DFT results

Within DFT-LDA, Ni is found to have a density of states within about 0.2 eV of the Fermi level of 1.666 states/eV per atom, a mean Fermi velocity of 2.861 10⁵ m/s, a spin polarisation near the Fermi level of -79.38 % and a largest spin moment on one atom of 0.661 μB. Experimentally, it has an ordered moment of 0.6 μB (for Ni, reduced to saturation at 0 K).

the orthorhombic TiPtNiAl$_{3}$ (010) surface (Amm2) (slab thickness = 3.9 Å) was studied in r2SCAN meta-GGA, where its density of states within about 0.2 eV of the Fermi level equals 0.685 states/eV per atom.

Within PBEsol+SOC, ε-Ag3Sn (Pmmn) is found to have a density of states within about 0.2 eV of the Fermi level of 0.275 states/eV per atom.

the orthorhombic CoNiGe$_{2}$ (010) surface (Pmn2$_{1}$) (slab thickness = 21.3 Å) was studied in RPBE, where its density of states within about 0.2 eV of the Fermi level equals 0.615 states/eV per atom.

Within DFT-LDA, SnGeSb2 (R3m) is found to have a density of states within about 0.2 eV of the Fermi level of 0.356 states/eV per atom.

the body-centered tetragonal In (110) surface (slab thickness = 19.5 Å) was studied in r2SCAN meta-GGA, where its density of states within about 0.2 eV of the Fermi level equals 0.496 states/eV per atom.

Within DFT (PBE), the cubic WGe (001) surface (P2$_{1}$3) (slab thickness = 12.5 Å) is found to have a density of states within about 0.2 eV of the Fermi level of 0.589 states/eV per atom.

A (110) thin film of FeRh (around 10 angstroms thick, outermost iron swapped out for aluminum) was studied in DFT (PBE), where its density of states within about 0.2 eV of the Fermi level equals 0.755 states/eV per atom, its spin polarisation near the Fermi level equals -48.50 % and its largest spin moment on one atom equals 3.186 μB.

Within rev-vdW-DF2, a (311) thin film of Au (around 9 angstroms thick, outermost gold swapped out for platinum) is found to have a density of states within about 0.2 eV of the Fermi level of 0.578 states/eV per atom.

Within DFT (PBEsol), the (001) surface of FeB (Cmcm) (7.4 Å film) is found to have a density of states within about 0.2 eV of the Fermi level of 0.801 states/eV per atom, a spin polarisation near the Fermi level of -62.06 % and a largest spin moment on one atom of 1.672 μB.

The (11-20) surface of LiCdO2 (R-3m) (4.8 Å film) was studied in vdW-DF-C09, where its density of states within about 0.2 eV of the Fermi level equals 0.829 states/eV per atom.

Within PBE+D3(BJ), a 2D sheet of rhombohedral ZnGe$_{2}$SiTe$_{2}$ (R3m) (2 monolayers) is found to have a density of states within about 0.2 eV of the Fermi level of 0.278 states/eV per atom.

rock-salt TiN (Fm-3m) was studied in DFT-LDA, where its density of states within about 0.2 eV of the Fermi level equals 0.393 states/eV per atom and its mean Fermi velocity equals 7.457 10⁵ m/s.

the V2RuCoGe2(100) surface (Pmn2_1) (3.8-Å-thick slab) was studied in r2SCAN meta-GGA, where its density of states within about 0.2 eV of the Fermi level equals 0.848 states/eV per atom.

tetragonal Si$_{3}$CGe$_{2}$ (I-4m2) was studied in DFT (PBEsol) (remark: doubtful), where its density of states within about 0.2 eV of the Fermi level equals 0.041 states/eV per atom.

The (100) face of VO$_{2}$(R) (slab thickness = 9.1 Å) was studied in DFT (PBE), where its density of states within about 0.2 eV of the Fermi level equals 0.650 states/eV per atom.